At the MACE-MPA-0 (machine-learned potential) level, CoAl4 (I4/m) shows a volume of 14.0 Å³ per atom.
According to DFT-PBEsol, CaZn3O4 (P-43m) has a volume of 12.9 Å³ per atom.
At the PBEsol+D3(BJ) level, ordered Mg0.5Cd0.5Te (P-4m2) shows a volume of 32.3 Å³ per atom.
According to GFN1-xTB (tight binding), c-boron nitride (-1% equibiaxial strain in (110)) has a volume of 5.8 Å³ per atom. Measurements on unstrained BN (F-43m) find a volume of 5.91 Å³/atom (diffraction).
According to DFT-PBE, ordered Ge0.75Si0.25 (P-4m2) (+4.5% uniaxial strain parallel to [001]) has a volume of 23.5 Å³ per atom.
According to optB88-vdW, WAlC2 (P3m1) has a volume of 12.7 Å³ per atom.
According to PET-OMAD-S (machine-learned potential), YGaN2 (P-4m2) (-2% equibiaxial strain in (001)) has a volume of 14.2 Å³ per atom.
At the MACE-MPA-0 (machine-learned potential) level, iridium(IV) oxide (P4_2/mnm) shows a volume of 11.1 Å³ per atom. In experiments on it, the volume is 10.68 Å³/atom (diffraction).